DFT results

Q: What does revTPSS give for TaNb₃Mo₂C₃ (space group P3m1)?
A: The near-Fermi-level density of states (DOS, window half-width ≈ 0.2 eV) is 0.395 states/eV per atom.

Task: estimate the TPSS result for CrN (space group P6̄m2) (in the MoN lattice).
Answer: near-Fermi-level density of states (DOS, window half-width ≈ 0.2 eV) 0.928 states/eV per atom, average Fermi velocity 2.019 10⁵ m/s, spin polarization P close to the Fermi level 77.54 % and maximum spin magnetic moment on a single atom 1.096 μ_B
As measured, unstrained CrN (orthorhombic antiferromagnetic, Pnma) has an ordered moment of 2.36 μB (for Cr, neutron diffraction).

Q: What does r2SCAN give for Pt₃PdGeSi₃ (space group Pm) (-1.5% biaxial strain parallel to (010))?
A: The near-Fermi-level density of states (DOS, window half-width ≈ 0.2 eV) is 0.227 states/eV per atom.

Q: What does PBEsol give for D023 TiAl₃ (space group I4/mmm)?
A: The near-Fermi-level density of states (DOS, window half-width ≈ 0.2 eV) is 0.351 states/eV per atom.

Task: estimate the RPBE result for Al3B5Ge (space group Amm2).
Answer: near-Fermi-level density of states (DOS, window half-width ≈ 0.2 eV) 0.194 states/eV per atom

Task: estimate the PBE+D3(BJ) result for Ag₅InSn₂ (space group Pmm2).
Answer: near-Fermi-level density of states (DOS, window half-width ≈ 0.2 eV) 0.288 states/eV per atom

Task: estimate the r2SCAN result for WCo₃PtNi₃ (space group P4̄m2).
Answer: near-Fermi-level density of states (DOS, window half-width ≈ 0.2 eV) 0.776 states/eV per atom, spin polarization P close to the Fermi level -46.23 % and maximum spin magnetic moment on a single atom 1.475 μ_B

Q: What does r2SCAN give for YNi₂Si₂ (space group I4/mmm) (at 8 GPa)?
A: The near-Fermi-level density of states (DOS, window half-width ≈ 0.2 eV) is 0.561 states/eV per atom.